Calculated properties

LiGaSi₅As₆ in #157 / r2SCAN / B0: 34 GPa
K₂MnV₂O₇ in #113 / r2SCAN+rVV10 / B0: 42 GPa
pyrochlore Gd₂Hf₂O₇ / r2SCAN / B0: 182 GPa
Ba₂NiTeO₆ in #164 / r2SCAN+U / B0: 121 GPa; vs measured: Ba2NiTeO6 (12-layer polytype, R-3m): bulk modulus 102 GPa (powder, synchrotron XRD in diamond anvil cell)
Ca4MgAl10C10 in C2/m / r2SCAN / B0: 134 GPa
AcC₂ in #139 / r2SCAN / B0: 89 GPa
RhTa13O34 in P-1 / r2SCAN+rVV10 / B0: 149 GPa
Pd₅Zn₂ in #139 / LDA / B0: 204 GPa
Zr₂NbC₃ in #194 / r2SCAN / B0: 255 GPa
K₂PrSbS₄ in #2 / r2SCAN+rVV10 / B0: 34 GPa
ReO₃F in #13 / r2SCAN+rVV10 / B0: 21 GPa
KMnCrO4F in Pna21 / r2SCAN / B0: 38 GPa
Eu₂Ag₇Zn₂In₈ in #12 / r2SCAN / B0: 68 GPa
B2 TaW / r2SCAN / B0: 258 GPa
Th5Sn3O in P63/mcm / r2SCAN / B0: 94 GPa
ScGaTi₂TaSbO₁₂ in #8 / r2SCAN / B0: 209 GPa
MoOsB₄ in #187 / r2SCAN / B0: 322 GPa
Ta3Mo3N4 in Amm2 / r2SCAN / B0: 331 GPa
CaTa₃ON₅ in #1 / r2SCAN / B0: 203 GPa
ScW3C in P4/mmm / r2SCAN / B0: 255 GPa
MnGa₂Ge in #136 / r2SCAN / B0: 82 GPa
In₃AsSe₆ in #2 / r2SCAN+rVV10 / B0: 26 GPa
TiW₂Os in #216 / r2SCAN / B0: 291 GPa
Li₅Mn₄Ga₅CrTe₁₅ in #8 / r2SCAN / B0: 33 GPa
LiCuMn7Te12 in P-3m1 / r2SCAN / B0: 45 GPa
Li₂GeS₃ in #44 / r2SCAN+rVV10 / B0: 41 GPa
Sc₈MoB₁₂O₃ in #164 / r2SCAN / B0: 205 GPa
K₄Mg₂TiNiAs₄ in #23 / r2SCAN / B0: 31 GPa
BeZr6Cl12 in R-3 / r2SCAN / B0: 23 GPa
Hg₂Ni₃O₈ in #12 / r2SCAN+U / B0: 154 GPa
In2Al3Sb5 in C2 / r2SCAN+rVV10 / B0: 53 GPa
LiYVWO₆ in #4 / r2SCAN+U / B0: 142 GPa